- ThCr2Si2-type KNi2Se2, at 1.5 gigapascals: r2SCAN density of states within about 0.2 eV of the Fermi energy 1.052 states/eV per atom
- HfO2 in Pa-3: PBEsol (remark: doubtful) elastic stiffness constant C11 423.2 GPa
- tantalum disulfide, free-standing 2D crystal: PBEsol vacuum work function 5.07 eV
- monoclinic Co2GeSi in P21/m: PBEsol V/N 12.0 Å^3/atom
- Bi2AsSb3Se4Te5, free-standing 2D crystal, uniaxial strain ε_xx = -1.2%, x ∥ shortest lattice vector: LDA transverse in-plane strain ε_trans 0.290 %
- monoclinic Zr2Nb2Si3Ge in Pm: PET-MAD-S 1.6 (machine-learned potential) bulk modulus K 152 GPa
- ZnO in P42/mnm, +3% biaxial strain in the (001) plane, other dimensions held: r2SCAN lowest zone-center optical phonon frequency (negative if imaginary) 77.50 cm^-1
- CdSeMoO6, sheet: WC directionally averaged hole effective mass (harmonic mean) 2.071 m0
- monoclinic WMo5Cr2N8 in Cm: PBEsol density of states within about 0.4 eV of the Fermi energy 0.459 states/eV per atom
- tetragonal LiBeAs in P4/nmm, -2% strain applied along the [100] axis: PET-OMat-S (machine-learned potential) V/N 14.2 Å^3/atom; vs lab value: unstrained LiBeAs (P4/nmm): volume 14.57 Å³/atom (diffraction)
- VReS4, sheet: PBE E_vac − E_CBM 4.54 eV
- monoclinic CdZnS2 in Cm, -0.5% strain applied along the [001] axis: LDA conduction-band effective mass 0.15 m0
- trigonal HfW3Mo2N6 in P-3m1: LDA density of states within about 0.4 eV of the Fermi energy 0.383 states/eV per atom
- β1-trinickel silicide: PBE V/N 10.8 Å^3/atom
- Mg4InNbO8 in I-4: SevenNet-l3i5 (machine-learned potential) lowest zone-center optical phonon frequency (negative if imaginary) 99.84 cm^-1
- monoclinic In3Cu5O4 in C2/m, at 5 gigapascals: r2SCAN computed band gap 0.00 eV